First-principles data

Ti3MnCo4 in R-3m, rhombohedral was studied in r2SCAN, where its B0 equals 164 GPa. NdGaO3 in Pnma was studied in r2SCAN, where its B0 equals 187 GPa. Experiment gives NdGaO3 (Pnma) a bulk modulus of 190 GPa (77 K, ultrasonic elastic constants). Within r2SCAN, Ca3Ag2Sn in Cmcm, orthorhombic is found to have a B0 of 39 GPa. platinum sesquisulfide in C2/m, monoclinic was studied in r2SCAN+D4, where its B0 equals 56 GPa.